Formula, Symmetry, Case, observed, Functional, Remark, Result
Ni₂CoW, No. 47, -, -, DFT (PBEsol), not the ground state, crystal density 12.90 g/cm3; average nearest-neighbor distance 2.432 Å; length of lattice vector a 2.577 Å; b 3.627 Å; c 4.958 Å; mean bond length between the W site and its 12 nearest neighbours 2.556 Å
Al₄C₂Sn, No. 160, -, -, rev-vdW-DF2, -, length of lattice vector a 3.261 Å; c 35.85 Å; crystal density 3.783 g/cm3; average nearest-neighbor distance 2.161 Å
perovskite potassium trifluoronickelate, -, "+1.6% (001) biaxial strain, out-of-plane dimension fixed", -, DFT (PBEsol), doubtful, average nearest-neighbor distance 2.157 Å; shortest K–neighbor distance in the first coordination shell 2.818 Å; maximum distance from K to its first-shell neighbors 2.840 Å
MnFeCo3Ni3, P-4m2, -, -, SCAN, -, density of states within about 0.2 eV of the Fermi energy 0.684 states/eV per atom; spin polarization around the Fermi energy -57.13 %; largest local magnetic moment (spin contribution) 3.433 μ_B
3C-carborundum, -, -, "band gap = 2.39 eV (cubic, 300 K)", DFT (LDA), -, calculated bandgap energy 1.3 eV
omega-phase titanium, -, -, "a = 4.625, c = 2.813 Å (ω); Ti (hexagonal, P63/mmc): density = 4.54 g/cm³", DFT (PBEsol), -, length of lattice vector a 4.513 Å; c 2.797 Å; crystal density 4.834 g/cm3; average nearest-neighbor distance 2.669 Å; minimum Ti–neighbor distance d_min 2.605 Å
ScAlBN3, P3m1, -, -, DFT (PBE), -, effective mass of electrons 0.87 m₀
Cs₄P₂S₅, No. 8, -, -, DFT (r2SCAN), doubtful: it includes the strain energy of another functional's geometry, ΔEf -1.0 eV atom⁻¹
ordered Zn₀.₂₅Cd₀.₇₅S, No. 8, uniaxial [001] strain of +1%, -, DFT (PBEsol), -, energy difference ΔE with respect to the unstrained lattice 0.370 meV per atom; uniaxial tensile stress (negative in compression) 0.579 GPa
KCoF3, P4/mmm, -0.8% uniaxial strain along [110], unstrained KCoF3 (Pm-3m): volume = 13.49 Å³/atom (diffraction), MACE-MPA-0 (machine-learned potential), -, V/N 14 Å^3/atom
NiPdGe₂, No. 31, uniaxial [001] strain of -0.5%, -, DFT (PBE), -, density of states within about 0.2 eV of the Fermi energy 0.326 states/eV per atom; energy difference ΔE with respect to the unstrained lattice 0.103 meV per atom; uniaxial tensile stress (negative in compression) -0.492 GPa
arsenic mononitride, No. 36, -, -, DFT (LDA), -, V/N 14 Å^3/atom
Ga₃AlAs₃Bi, No. 6, -, -, PET-OMat-S (machine-learned potential), without LO-TO splitting, ω_max(Γ) 334 cm⁻¹
MoCrAlC, P63mc, -, -, MACE-MPA-0 (machine-learned potential), -, c44 104.3 GPa; Poisson's ratio (Hill) 0.272; longitudinal wave velocity of the polycrystalline aggregate 7.007 km/s; aggregate shear-wave velocity VS 3.925 km/s; Debye temperature (elastic) 565.6 K
AlGa₅As₆, No. 156, +2.4% equibiaxial strain in (0001), -, DFT (PBEsol), -, energy difference ΔE with respect to the unstrained lattice 12.07 meV per atom; average of the two in-plane principal stresses (tension taken as positive) 3.478 GPa
Pb2ZrTiO6, I4/m, -1.5% biaxial strain in the (001) plane, -, DFT (PBEsol), -, V/N 13 Å^3/atom
FeMnO₃, No. 161, -, -, TPSS, not the ground state; doubtful, density of states within about 0.2 eV of the Fermi energy 0.533 states/eV per atom; spin polarization around the Fermi energy -23.16 %
AlW, No. 65, -, -, LAK, -, density of states within about 0.2 eV of the Fermi energy 0.428 states/eV per atom; average vF 7.348 10⁵ m/s
LaRu3Sn2, P6/mmm, -, -, PET-OMat-S (machine-learned potential), -, compression modulus 133 GPa
AgSe₂NbO₇, No. 63, -, -, DFT (LDA), doubtful: it includes the strain energy of another functional's geometry, ΔEf -1.5 eV atom⁻¹
Ba2SrZr3O9, P4/mmm, -, -, SevenNet-l3i5+D3(BJ) (machine-learned potential), without LO-TO splitting, ω_max(Γ) 761 cm⁻¹
karelianite (vanadium trioxide), -, under 2 GPa, -, BLYP, -, net magnetic moment μ 0.4 μB/atom
Ni₃Pt₅Ge₂Si₆, No. 6, uniaxial [100] strain of +2.25%, -, DFT (PBE), -, density of states within about 0.4 eV of the Fermi energy 0.311 states/eV per atom; energy difference ΔE with respect to the unstrained lattice 4.270 meV per atom; uniaxial tensile stress (negative in compression) 3.979 GPa
ordered LiCl₀.₅Br₀.₅, No. 156, -, -, revPBE+D3(BJ), -, calculated smallest direct gap 5.558 eV
CaF2-type Ga₂Pt, -, -, volume = 17.21 Å³/atom (diffraction), DFT (PBE), -, V/N 18 Å^3/atom
CaFe2O4, Cmcm, -2% uniaxial strain along [001], "unstrained CaFe2O4 (orthorhombic, Pnma): band gap = 1.9 eV", DFT (PBEsol), -, calculated bandgap energy 0.0 eV
NiCoPAs, No. 25, -, -, PET-OMat-S (machine-learned potential), -, V/N 13 Å^3/atom
ordered Na₀.₅Li₀.₅NiO₂, No. 10, -, -, DFT (PBE), -, V/N 9 Å^3/atom
germanium(II) selenide, -, "sheet, biaxial strain ε∥ = +1.5%", -, PET-OMat-S (machine-learned potential), doubtful: it relaxed to a cell whose proportions differ from the given one's by over 8%, energy difference ΔE with respect to the unstrained lattice 2.793 meV per atom; mean in-plane stress (σxx + σyy)/2 (negative in compression) 0.661 N/m
CaCu5-type Cu₅La, -, -, -, PET-OMat-S (machine-learned potential), -, V/N 16 Å^3/atom
BaMoS3, P63/mmc, -, -, PET-OMat-S (machine-learned potential), without LO-TO splitting, ω_max(Γ) 355 cm⁻¹
ordered PdPtSe₀.₅S₀.₅Te, No. 156, -, -, PET-OMat-S (machine-learned potential), -, lowest zone-center optical phonon frequency (negative if imaginary) -31.61 cm⁻¹